## WTi2VSi4 (Pmm2, no. 25), -0.75% biaxial strain in the (001) plane
SevenNet-l3i5 (machine-learned potential) results
remark: doubtful: it relaxed to a cell whose proportions differ from the given one's by over 8%
atomic volume: 14.2 Å³ per atom

## CuPt-ordered InGaSb2
DFT (PBEsol) results
atomic volume: 31.6 Å³ per atom

## ScInSiGeO7 (P1, no. 1), +1.2% biaxial strain in the (001) plane
SevenNet-0 (machine-learned potential) results
atomic volume: 12.8 Å³ per atom

## In3GaTeSe3 (Cm, no. 8), +2% uniaxial strain along [001]
PET-MAD-S 1.6+D3(BJ) (machine-learned potential) results
atomic volume: 29.9 Å³ per atom

## WMoS4 (Pm, no. 6), +0.75% biaxial strain in the (001) plane
PBE+D3(BJ) results
atomic volume: 17.5 Å³ per atom

## RhCuAl4 (I422)
AM05 results
atomic volume: 14.8 Å³ per atom

## GeSi11 (Pmm2, no. 25)
GFN1-xTB (tight binding) results
atomic volume: 22.2 Å³ per atom

## In8SeSTe6 (Cmm2, no. 35), at 4.5 GPa
DFT (PBE) results
atomic volume: 27.4 Å³ per atom

## SrSi2 (P4132)
PET-OMat-S (machine-learned potential) results
atomic volume: 23.5 Å³ per atom
experimental value: volume = 23.04 Å³/atom (diffraction)

## InScO3 (R32, no. 155)
DFT (PBE) results
atomic volume: 12.6 Å³ per atom

## TiTaSnSe6 (P3m1, no. 156), at 4 GPa
PBE+D3(BJ) results
atomic volume: 20.8 Å³ per atom

## Fe2Co3Ni3 (Pmmm, no. 47), -1.2% uniaxial strain along [100]
PET-OMat-S (machine-learned potential) results
atomic volume: 11.0 Å³ per atom